First-principles data

When OsPb (No. 198) is calculated with HSE06 (remark: doubtful: the step to a band edge, which was taken from another method's bands, may not hold here), the theoretical energy band gap is 0.46 eV. We ran r²SCAN0 on Ba2ScSbO6 (No. 123) (P4/mmm configuration, 33% heteroatomic pairs) and found that its theoretical energy band gap is 2.86 eV. Measurements on Ba2ScSbO6 (Fm-3m) find a band gap of 4.2 eV (powder, diffuse reflectance).